Computed values

α′-Ag3In in Pm-3m, +0.5% uniaxial strain along [111] / DFT-r2SCAN (remark: doubtful: the k-mesh, or the interpolation on it, may be too coarse; without LO-TO splitting) / maximum zone-center phonon frequency (no LO-TO splitting) 147 1/cm
WTi in Imma, orthorhombic / DFT-HSE06 / formation energy 0.03 eV per atom
AgAuCa2 in P4/mmm, tetragonal / HISS+SOC / atomic volume 25.2 Å3/atom
MgTa2O6 in P42/mnm, +1.6% uniaxial strain along [110] / optB88-vdW / computed minimum vertical band gap 2.943 eV; vs expt.: MgTa2O6 (P42/mnm): optical gap = 4.28 eV (at an unstated temperature, from the absorption edge in transmission, on a single crystal)